La2ScFeO6 (space group P4/mmm) by GGA-PBE → magnetization M 0.23 μB/atom
zincblende gallium monophosphide (space group F-43m, cubic), biaxially strained by +2.4% in the (001) plane, cell otherwise fixed by GGA-PBE → theoretical VBM–CBM gap 1.12 eV; vs expt.: unstrained GaP (zinc blende, F-43m): band gap = 2.34 eV (10 K)
InGaN2 (space group P3m1), -1.5% biaxial strain in the (11-20) plane by AM05 → theoretical VBM–CBM gap 0.37 eV; vs expt.: In0.5Ga0.5N (alloy, wurtzite, P63mc): band gap = 1.75 eV (film, 295 K, optical absorption)
zinc-blende AlP (space group F-43m) by GGA-PBEsol → average volume per atom 20.5 Å^3/atom
OsC2 (space group Pmmn) by r²SCAN (remark: doubtful) → length of lattice vector c 5.856 Å
ordered AlP<sub>0.2</sub>Sb<sub>0.8</sub> (space group R3m, rhombohedral) by GGA-PBE → average volume per atom 28.3 Å^3/atom
Ge<sub>2</sub>Si<sub>2</sub>Ti<sub>3</sub>W (space group Pm, monoclinic), (001)-plane biaxial strain: -2.4% by r²SCAN → cell parameter a 4.812 Å, b 2.982 Å, length of lattice vector c 8.307 Å, calculated density 7.366 g/cm³, nearest-neighbor distance averaged over all atoms 2.637 Å, smallest first-neighbour distance of titanium 2.635 Å
S<sub>2</sub>Sn<sub>3</sub>Te (space group P-3m1, trigonal), in the unit cell of Pb<sub>3</sub>S<sub>2</sub>Te by PET-MAD-S 1.6 (machine-learned potential) (remark: without LO-TO splitting) → highest phonon wavenumber at q = 0 (without LO–TO splitting) 165 cm-1